First-principles data

HSE06 run on rhombohedral BiMgO₃ [R3̄] finished: volume = 13.3 Å³/atom
PET-MAD-S 1.6 (machine-learned potential) run on tetragonal SnInMg₂Ba₈ [I4/mmm] finished: volume = 48.5 Å³/atom
r2SCAN+rVV10 run on monoclinic FePTe [P2₁/c] finished: volume = 16.4 Å³/atom
r2SCAN run on SrBi2S6 [P-31m] finished: volume = 28.2 Å³/atom
r2SCAN run on orthorhombic Sn₂SbSe₄ [Fdd2] finished: volume = 28.6 Å³/atom
r2SCAN+D3(BJ) run on PbFCl-type zirconium oxysulfide finished: volume = 13.6 Å³/atom; vs measured: ZrOS (P213): volume 15.40 Å³/atom (diffraction)
r2SCAN run on cubic AlAuTi [F4̄3m] finished: volume = 18.6 Å³/atom
HSE06 run on orthorhombic PdCu₅TiY [Pmm2] finished: volume = 15.1 Å³/atom
HSE06 run on rhombohedral Sc₄Ba₃O₉ [R3̄m] finished: volume = 14.4 Å³/atom
r2SCAN run on monoclinic ZnLiKTe₂ [C2/m] finished: volume = 29.8 Å³/atom
bond-order (force field) run on cubic Cd₄TeSe₃ [P4̄3m] finished: volume = 29.1 Å³/atom
PET-MAD-S 1.6 (machine-learned potential) run on Mg3Ge2 [P43212] finished: volume = 19.5 Å³/atom